Calculated properties

* BaCu2Te2 (space group Pnma, orthorhombic): HSE06 with spin-orbit coupling excess of the least direct gap over the band gap by HSE06 with spin-orbit coupling 0.00 eV, narrowing of HSE06's band gap by spin-orbit coupling 0.19 eV
* SrFeO4 (space group I4_1/amd, tetragonal), element: O: r2SCAN energy of a vacancy of O in a face 1.14 eV
* Ti7V2Os8Si2 (space group I4/mmm, tetragonal): r2SCAN bulk modulus 259 GPa
* CuTaO4 (space group Imma, orthorhombic): r2SCAN+U+rVV10 volume 10.3 Å³/atom
* GaAlSe3 (space group Cc, monoclinic), (201) face: r2SCAN+rVV10 surface energy 0.55 J/m2
* HfTaAuN (space group P-3m1, trigonal), (0001) face: r2SCAN (remark: on (0001), next to Au) barrier to splitting gaseous H2O in r2SCAN 1.15 eV, barrier to splitting adsorbed H2O in r2SCAN 1.45 eV, transition-state energy for splitting H2O in r2SCAN 1.15 eV, energy of H2O's fragments side by side in r2SCAN 0.53 eV
* NiCu8Ge3 (space group P6_3, hexagonal), (20-21) face, spin polarization neglected: r2SCAN surface energy 1.28 J/m2
* GaAl3O6 (space group R-3): G0W0@r2SCAN calculated band gap by G0W0 8.19 eV; vs experiment: GaAl3O6 (alloy, R-3c): band gap = 7.88 eV (film, XPS energy-loss onset)
* stillwellite-type BaBPO5: r2SCAN+rVV10 net moment 0.00 μB/atom
* TiGe2O6 (space group P321, trigonal), fluorine in an interstitial position: the study of a defect (r2SCAN, against HSE06's band edges) defect's formation energy in mid-gap, under the growth that favours it 4.20 eV, mid-gap cost of interstitial F from its element 1.51 eV
* Mg3Sb2As2O6F6 (space group Fmm2, orthorhombic): r2SCAN+rVV10 energy above competing phases 41 meV/atom
* LiW4Si9P15 (space group P-3m1): r2SCAN+rVV10 net moment 0.00 μB/atom
* CsNO3 (space group Pmmn, orthorhombic): r2SCAN+rVV10 bulk modulus 25 GPa; vs experiment: CsNO3 (P31): bulk modulus = 19.2 GPa
* NbFe2 (space group Fd-3m, cubic), (100) face: r2SCAN surface energy 2.77 J/m2
* wurtzite HgS: the study of doping limits (r2SCAN+rVV10, against HSE06's band edges) p-type doping limit above the valence-band top 0.14 eV, n-type doping limit below the conduction-band bottom -0.96 eV
* Rb2NiTeO6 (space group P-3m1, trigonal): B3LYP net moment 0.00 μB/atom
* RbSn2As2 (space group P-3m1, trigonal): r2SCAN+rVV10 net moment 0.00 μB/atom
* CaCu5-type LaNi5 (space group P6/mmm), (21-31) surface: r2SCAN work function 3.74 eV; vs experiment: LaNi5 (phase not stated): work function = 3.47 eV (1200 to 1450 K, thermionic, at maximum emission current, thermionic emission)
* Cs2LaNdSe4 (space group P2/m), (111) surface: r2SCAN+rVV10 surface energy 0.41 J/m2
* TiTa2Fe2CoAs3 (space group Imm2, orthorhombic): r2SCAN net moment 0.00 μB/atom
* FeNi2Zn (space group P4/mmm, tetragonal): r2SCAN calculated band gap 0.00 eV
* Be2SiO4 (space group I-42d, tetragonal), sodium in an interstitial position: r2SCAN, against HSE06's band edges defect's donor level, below the conduction-band bottom 1.58 eV, defect's deepest level, from the nearer band edge 1.58 eV
* ordered Ga0.5Al1.5Te3 (space group P1, triclinic): r2SCAN shear modulus 18 GPa, Young's modulus 43 GPa
* LiZnSnSbO6 (space group Pnn2, orthorhombic): r2SCAN+rVV10 bulk modulus 152 GPa